Formula  Symmetry  System  Theory  Remark  Result  measured
KOsOBr₄  C2/m, #12  uniaxial strain ε = -2.4% along [001]  r2SCAN+D3(BJ)  -  unit-cell parameter a 13.09 angstrom; unit-cell edge length b 3.709 angstrom; length of lattice vector c 7.506 angstrom; density 5.388 g/cm^3; mean nearest-neighbor separation 2.427 angstrom; min. Br–1NN distance 2.496 angstrom  -
Ti₄NiAg  P4/mmm, #123  -  HSE06  -  average DOS within approximately ±0.2 eV of the Fermi level 0.506 states/eV per atom; polycrystalline shear modulus in the Voigt-Reuss-Hill approximation 57.49 GPa; VRH Young's modulus 150.9 GPa; second-order elastic constant C11 236.4 GPa; second-order elastic constant C12 65.59 GPa; second-order elastic constant C13 110.5 GPa  -
Ta₃W₃Cr₂  Immm, #71  at the lattice parameters of Ta₃W₃Mo₂  HSE06  -  computed band gap 0.0 eV  -
SrPdIn  Pnma, #62  -  r2SCAN  -  heat of formation -0.7 eV per atom  -
WPd₈  I4/mmm, #139  +2.4% [100]/[001] shear strain  EAM (force field)  -  strain energy E_s 1.655 meV per atom; tangential stress 1.462 GPa  -
YSc₃Pd₈Cu₄  Immm, #71  uniaxial strain ε = +1.5% along [001]  PET-OMat-S (machine-learned potential)  -  mean atomic volume 16 Å3/atom  -
Lu₄CO₃  Cmmm, #65  (001) plane strained biaxially by -1.5%  r2SCAN  -  unit-cell parameter a 6.606 angstrom; unit-cell edge length b 9.331 angstrom; length of lattice vector c 3.391 angstrom; density 12.07 g/cm^3; mean nearest-neighbor separation 2.325 angstrom; min. O–1NN distance 2.333 angstrom  -
Ti5FeZn4  P4/mmm  -  PBEsol  -  heat of formation -0.2 eV per atom  -
Fe₂PtNiN  P4/mmm, #123  pressure: 15 GPa  PBEsol  -  mean atomic volume 10 Å3/atom  -
C4H4O2  P21  at 1 GPa  PBEsol+D3(BJ)  doubtful  hole conductivity effective mass (directional harmonic mean) 2.845 m₀  -
CoCu3Al4  P4/mmm  -  r2SCAN  -  mean atomic volume 13 Å3/atom  -
BaSrSbBr  R3m, #160  -  SevenNet-0 (machine-learned potential)  -  wavenumber of the lowest-lying optical phonon at the Brillouin zone centre (negative if imaginary) 54.58 cm-1  -
CuAg₂N  C2/m, #12  -  MACE-MPA-0 (machine-learned potential)  -  polycrystalline shear modulus in the Voigt-Reuss-Hill approximation 18.59 GPa; VRH Young's modulus 52.32 GPa; Poisson's ratio (Voigt–Reuss–Hill average) 0.407; longitudinal wave velocity of the polycrystalline aggregate 3.720 km/s; speed of sound (shear waves, polycrystal) 1.471 km/s; Θ_D (elastic) 205.1 K  -
Ti₂Hf₂O₇  C2/m, #12  -  LAK  doubtful: it includes the strain energy of another functional's geometry  heat of formation -3.4 eV per atom  -
CaPdSnGe  R3m  -  PET-MAD-S 1.6 (machine-learned potential)  -  heat of formation -0.5 eV per atom  -
TaP  I41md  +3% biaxial strain in the (100) plane  WC  -  optical reflectivity at a wavelength of 589 nm 49.00 %; index of refraction at 589 nm 4.068; k (589 nm) 2.495; index of refraction at 193 nm 2.303; k (193 nm) 2.833  -
Co4CuSe8  F-43m  +0.5% biaxial strain in the (111) plane  GAM  -  average DOS within approximately ±0.4 eV of the Fermi level 0.717 states/eV per atom; strain energy E_s 0.155 meV per atom; avg. in-plane stress (+ = tension) 0.361 GPa  -
Mo₂ReS₄Se₂  Cm, #8  pressure: 4 GPa  LDA  -  average DOS within approximately ±0.2 eV of the Fermi level 0.524 states/eV per atom  -
Co₄Pt₆Ni₂CuAu₃  P1, #1  -  PBEsol  -  mean atomic volume 14 Å3/atom  -
MnPt2Ga  Fm-3m  -  PBEsol+DMFT  -  largest screened d-shell local moment in the paramagnetic phase 3.867 Bohr magnetons; largest equal-time local magnetic moment of any d shell 3.973 Bohr magnetons  -
A15 Ta₃Au  -  (111) plane strained biaxially by -1%  EAM (force field)  -  mean atomic volume 19 Å3/atom  unstrained Ta3Au (Pm-3n): volume = 17.78 Å³/atom (diffraction)
MnRhNiGa  Pmmm, #47  -  SevenNet-0 (machine-learned potential)  -  polycrystalline shear modulus in the Voigt-Reuss-Hill approximation 38.60 GPa; VRH Young's modulus 106.0 GPa; Poisson's ratio (Voigt–Reuss–Hill average) 0.373; longitudinal wave velocity of the polycrystalline aggregate 4.629 km/s; speed of sound (shear waves, polycrystal) 2.083 km/s; Θ_D (elastic) 294.8 K  -
CaAuAs  P4/nmm, #129  -  r2SCAN  -  average DOS within approximately ±0.2 eV of the Fermi level 0.071 states/eV per atom  -
Pt₂Zr₂MoWS₁₂  C2, #5  -  r2SCAN+rVV10  -  maximum local spin moment 1.871 Bohr magnetons  -
C₂₀H₁₆Br₂  P1̄, #2  pressure: 6 GPa  r2SCAN+D4  doubtful: the cell isn't fully relaxed  hole conductivity effective mass (directional harmonic mean) 1.734 m₀  -
NaVO₂  P2/c, #13  -  PBEsol  -  average DOS within approximately ±0.4 eV of the Fermi level 0.567 states/eV per atom; maximum local spin moment 1.314 Bohr magnetons  NaVO2 (C2/m): ordered moment = 0.98 μB (powder, for V)
Na₂ZnSnSe₄  I4̄2m, #121  pressure: 1 GPa  WC  -  mean atomic volume 23 Å3/atom  -
Ti₂Ag  I4/mmm, #139  uniaxial strain ε = +1.5% along [100]  PBEsol  -  average DOS within approximately ±0.2 eV of the Fermi level 0.652 states/eV per atom; average Fermi velocity 3.405 10⁵ m/s; strain energy E_s 0.652 meV per atom; longitudinal stress in uniaxial tension (+) or compression (−) 1.387 GPa  -
Ti2MnIn  P4/mmm  -  MS-B86bl  -  mean atomic volume 16 Å3/atom  -
Rb₂CrCl₂Br₂  I4/mmm, #139  ferromagnetic  PBEsol+U+SOC  -  total magnetic moment per atom 0.6 Bohr magnetons per atom  -
Zn₅Al₂  C2/c, #15  -  PBEsol  -  heat of formation 0.1 eV per atom  -
NiGeS₃  P3̄1m, #162  -  r2SCAN+rVV10  -  spin polarization near E_F 96.87 %; maximum local spin moment 0.935 Bohr magnetons  -